Simulation summary

La2Se3 (lanthanum sesquiselenide) (space group P-3m1, trigonal) by HSE06 -> computed smallest direct gap 2.629 eV [expt.: La2Se3 (I-43d): band gap = 2.3 eV]
Pb3Hf2SnO9 (space group P3m1), on the lattice of Pb3Hf2TiO9 by M08-HX -> computed smallest direct gap 6.911 eV
Sc4IrZn3 (space group P4/mmm, tetragonal) by BEEF-vdW -> computed band gap 0.00 eV
LiGaS2 (lithium gallium sulfide) (space group I-42d, tetragonal) by SevenNet-0 (machine-learned potential) -> volume 20.5 Å³ per atom [expt.: LiGaS2 (Pna21): volume = 20.01 Å³/atom (diffraction)]